NaYb(CO3)F2 (Pnma): calculated and measured properties

### Volume
| source | value | notes |
|---|---|---|
| r2SCAN | 12.21 Å³/atom | calculated |
| experiment | 12.27 Å³/atom | 298 K, diffraction |